Simulation summary

AlBiO3 (P4mm, tetragonal), at a pressure of 5 GPa
functional: PBEsol+D3(BJ)
V/N: 10.4 Å³ per atom

As2Co2Zr (I4/mmm, tetragonal)
functional: LDA
remark: doubtful: it includes the strain energy of another functional's geometry
formation energy: -0.54 eV atom⁻¹

AlF6Li2Na (R-3, rhombohedral)
functional: HSE06
formation energy: -3.33 eV atom⁻¹

Au5Pt (C2/m, monoclinic), at a pressure of 12 GPa
functional: HSE12
calculated energy gap: 0.00 eV

As2B3InP2 (Cm, monoclinic)
functional: PBEsol
mass density: 4.812 g/cm3
mean NN distance: 2.052 Å
lattice parameter a: 11.65 Å
b: 3.464 Å
c: 6.217 Å
conventional-cell β: 99.02 deg

CoPdAg2In (P3m1)
functional: r²SCAN+rVV10
mean density of states in a window of roughly ±0.2 eV centred on E_F: 0.492 states/eV per atom
spin polarisation near the Fermi level: -25.34 %
largest atomic spin magnetic moment: 2.085 μ_B

Ba2CaO6Se (Fm-3m, cubic)
functional: GW (G0W0@r²SCAN)
calculated lowest direct bandgap: 4.803 eV

Al2Au3Ca (P6/mmm, hexagonal)
functional: r2SCAN
V/N: 19.4 Å³ per atom

NaGaGe (P63/mmc), on the lattice of NaGaSi
functional: PBEsol
calculated energy gap: 0.22 eV

CoMnS2 (P-4m2, tetragonal)
functional: rev-vdW-DF2
formation energy: -0.65 eV atom⁻¹

MoNb5 (Cmmm, orthorhombic), uniaxial strain ε = -1.2% along [010]
functional: LDA (VWN)
mean density of states in a window of roughly ±0.2 eV centred on E_F: 1.265 states/eV per atom

STe2Ti (P2_1/m, monoclinic)
functional: r²SCAN+D3(BJ)-ATM
V/N: 24.1 Å³ per atom

Ag2BSe4Tl (I-4, tetragonal)
functional: HSE06
calculated energy gap: 0.83 eV

Ag2AsBaCaP (C2/m, monoclinic)
functional: PBEsol
remark: without LO-TO splitting
highest optical phonon frequency at Γ: 274 cm⁻¹

rock-salt PbTe (Fm-3m)
functional: N12
V/N: 34.1 Å³ per atom
experiment: volume 33.90 Å³/atom (diffraction)

AuPd4 (C2/m, monoclinic)
functional: PET-OMat-S (machine-learned potential)
lowest Γ-point phonon frequency excluding acoustic modes (imaginary reported as negative): 43.81 cm⁻¹